- rhombohedral GaRuSr2 (#160): PBEsol lowest optical phonon at the zone centre (negative if imaginary) 73.94 cm⁻¹
- trigonal B3PAsSb (#156): PET-MAD-S 1.6 (machine-learned potential) lowest optical phonon at the zone centre (negative if imaginary) 101.2 cm⁻¹, mean lattice thermal conductivity at 300 K 185.6 W/(m K), lattice thermal conductivity across the c axis at 300 K 229.2 W/(m K), lattice thermal conductivity along the c axis at 300 K 98.42 W/(m K), mean lattice thermal conductivity at 300 K with a single isotope of each element 215.4 W/(m K)
- Ba3Sc4O9 (R-3): r²SCAN lowest optical phonon at the zone centre (negative if imaginary) 60.87 cm⁻¹
- orthorhombic ZnAs (#61): r²SCAN lowest optical phonon at the zone centre (negative if imaginary) 57.72 cm⁻¹, mean lattice thermal conductivity at 300 K 3.422 W/(m K), mean lattice thermal conductivity at 300 K with a single isotope of each element 3.439 W/(m K) [measured: thermal conductivity = 2 W/(m K) (295 K, total conductivity measured at 2-400 K)]
- Zr4Al (I4/m): EAM (force field) lowest optical phonon at the zone centre (negative if imaginary) 101.1 cm⁻¹
- CaZrO3 (R3c): HSE06 lowest optical phonon at the zone centre (negative if imaginary) 177.1 cm⁻¹
- tetragonal AuNi2 (#139): EAM (force field) lowest optical phonon at the zone centre (negative if imaginary) 127.0 cm⁻¹
- Ta7Pt (I4/mmm), -1% uniaxial strain along [100]: PBEsol lowest optical phonon at the zone centre (negative if imaginary) 103.9 cm⁻¹
- scheelite-type MoCaO4 (#88), +0.5% biaxial strain in the (110) plane: HSE06 lowest optical phonon at the zone centre (negative if imaginary) 113.5 cm⁻¹
- MoSi2-type AlAu2: HSE06 lowest optical phonon at the zone centre (negative if imaginary) 85.51 cm⁻¹
- Si9C (R3m): PBEsol lowest optical phonon at the zone centre (negative if imaginary) 79.73 cm⁻¹
- monoclinic AuV2 (#12), -2.4% uniaxial strain along [001]: r²SCAN lowest optical phonon at the zone centre (negative if imaginary) 98.91 cm⁻¹
- tetragonal Ag4NaBr5 (#139), -0.8% biaxial strain in the (001) plane: GFN1-xTB (tight binding) lowest optical phonon at the zone centre (negative if imaginary) 17.24 cm⁻¹
- tetragonal ZnCuZr2 (#123): r²SCAN lowest optical phonon at the zone centre (negative if imaginary) 109.8 cm⁻¹
- tetragonal Al3Ir2Ca (#123): r²SCAN lowest optical phonon at the zone centre (negative if imaginary) 79.68 cm⁻¹
- cubic ZnCuYLa (#216), on the lattice of LaYAgZn: AM05 lowest optical phonon at the zone centre (negative if imaginary) 72.78 cm⁻¹